{"formula": "NSe", "sg": "P21/c", "xc": "HSE06+D3(BJ)", "calculated band gap [eV]": 1.46}
{"formula": "Au8 In1", "sg": "I4/mmm, no. 139", "case": "at the lattice parameters of Pd₈In", "xc": "PBEsol", "calculated band gap [eV]": 0.00}
{"formula": "CsRb2TcO4", "sg": "I-4", "xc": "HSEsol", "calculated band gap [eV]": 2.31}
{"formula": "lead metastannate", "sg": "R3̄, no. 148", "case": "under 10 GPa pressure", "xc": "HSE06", "calculated band gap [eV]": 3.55, "expt.": "PbSnO3 (Fd-3m) at ambient pressure: band gap 2.8 eV (powder, UV-vis diffuse reflectance)"}
{"formula": "Ag3 In1", "sg": "I4/mmm, no. 139", "case": "+1.6% strain along [001], no Poisson relaxation", "xc": "MS2", "calculated band gap [eV]": 0.00}
{"formula": "Ge1 Se2 Sr1", "sg": "Pmc2₁, no. 26", "case": "at the lattice parameters of SrSnSe₂", "xc": "HSE06", "calculated band gap [eV]": 1.44}
{"formula": "C3 I3 N3", "sg": "R3̄c, no. 167", "case": "under 3 GPa pressure", "xc": "SOGGA", "calculated band gap [eV]": 2.13}
{"formula": "Cr1 Ga2 O8 Te1", "sg": "Cmmm, no. 65", "case": "+1.2% biaxial strain parallel to (001)", "xc": "HSE06", "calculated band gap [eV]": 2.06}
{"formula": "Al1 As4 In4 P1", "sg": "Imm2, no. 44", "xc": "HSE06", "calculated band gap [eV]": 0.87}
{"formula": "Ni7Cu2", "sg": "C2/m", "xc": "HSE06", "remark": "doubtful: the cell isn't fully relaxed", "calculated band gap [eV]": 0.00}
{"formula": "niobium arsenide", "sg": "I4₁md, no. 109", "case": "strained +0.75% in shear between [100] and [001]", "xc": "HSE03", "calculated band gap [eV]": 0.00, "expt.": "unstrained NbAs (I41md): band gap 0 eV (metallic, no gap)"}
{"formula": "ordered Ge₀.₅Si₂.₅N₄", "sg": "F4̄3m, no. 216", "xc": "HSE06@PBE", "calculated band gap [eV]": 4.82}